SrHF (P-62m, no. 189) by HSE06 => theoretical direct gap E_g^dir 5.81 eV
CaC2O2N2 (R32, no. 155) by HSE06 => theoretical direct gap E_g^dir 5.43 eV, theoretical density 2.60 g/cm^3
Rb2RhCl4F (P4/mmm, no. 123) by HSE06 => theoretical direct gap E_g^dir 2.32 eV
LiNbO3-type ZnSnO3 (R3c) by HSE06 => theoretical direct gap E_g^dir 3.19 eV [expt.: band gap 3.4 eV]
LiZnSb (F-43m) by HSE06 => theoretical direct gap E_g^dir 1.51 eV, theoretical density 5.00 g/cm^3, energy relative to the most stable decomposition products -51 meV/atom [expt.: LiZnSb (GaGeLi type, P63mc): density 5.222 g/cm³]
Ba2TiSnO6 (Fm-3m) by HSE06 => theoretical direct gap E_g^dir 4.63 eV
Rb3AuCl2 (P63/mcm) by HSE06 => theoretical direct gap E_g^dir 3.07 eV
TlInS2-III by HSE06 => theoretical direct gap E_g^dir 2.01 eV [expt.: TlInS2 (layered, C2/c): smallest direct gap 2.58 eV (10 K, absorption and reflection spectroscopy)]
CuAlSn2As4 (I-4, no. 82) by HSE06 => theoretical direct gap E_g^dir 0.63 eV, theoretical density 5.24 g/cm^3
Al2CF2 (I-4m2) by HSE06 => theoretical direct gap E_g^dir 3.40 eV
Rb2LiVO4 (Cc, no. 9) by HSE06 => theoretical direct gap E_g^dir 5.59 eV
ordered Ba0.5Sr0.5O (R-3m, no. 166) by HSE06 => theoretical direct gap E_g^dir 4.00 eV
CsInBr2Cl (I4/mmm, no. 139) by HSE06 => theoretical direct gap E_g^dir 2.11 eV
LiBiSe2 (Fd-3m, no. 227) by r2SCAN => theoretical direct gap E_g^dir 2.01 eV
K2AgSbS3 (Cm) by HSE06 => theoretical direct gap E_g^dir 2.12 eV, theoretical density 3.18 g/cm^3
TlPO3 (P-421c, no. 114) by HSE06 => theoretical direct gap E_g^dir 4.57 eV
HgCd(SCN)4 (I-4, no. 82) by r2SCAN => theoretical direct gap E_g^dir 2.92 eV [expt.: band gap 3.27 eV]
Cd2TeI2 (I-4m2, no. 119) by HSE06 => theoretical direct gap E_g^dir 2.44 eV
Mg2Si (Fm-3m, no. 225) by HSE06 => theoretical direct gap E_g^dir 2.57 eV [expt.: smallest direct gap 2.27 eV (antifluorite, E0 transition at k = 0, tentative assignment, electroreflectance)]
BaCd2Sb2 (P-3m1, no. 164) by HSE06 => theoretical direct gap E_g^dir 0.55 eV
BaCa2I6 (P-31m, no. 162) by HSE06 => theoretical direct gap E_g^dir 4.95 eV
BeO (P63/mmc) by r2SCAN => theoretical direct gap E_g^dir 7.21 eV [expt.: BeO (P63mc): band gap 10.5 eV]
NaCuSe (P63/mmc, no. 194) by HSE06 => theoretical direct gap E_g^dir 1.11 eV, theoretical density 4.52 g/cm^3
Rb3PdAuO4 (Cmcm, no. 63) by HSE06 => theoretical direct gap E_g^dir 3.36 eV
Cs2TeSeS (P21) by HSE06 => theoretical direct gap E_g^dir 1.84 eV
K2SrO2 (Ibam) by HSE06 => theoretical direct gap E_g^dir 3.01 eV, theoretical density 2.87 g/cm^3, energy relative to the most stable decomposition products 92 meV/atom
K2C2O4·H2O (C2/c) by r2SCAN+rVV10 => theoretical direct gap E_g^dir 3.97 eV
KCd4P3 (P4/mmm, no. 123) by HSE06 => theoretical direct gap E_g^dir 0.95 eV
KScMo2O8 (P-3m1, no. 164) by HSE06 => theoretical direct gap E_g^dir 5.19 eV
Hg2MoTe2O8 (C2/c) by HSE06 => theoretical direct gap E_g^dir 4.41 eV, theoretical density 4.52 g/cm^3
KBaNbO4 (P4/nmm, no. 129) by r2SCAN => theoretical direct gap E_g^dir 2.25 eV
gamma-K2CO3 by HSE06 => theoretical direct gap E_g^dir 5.77 eV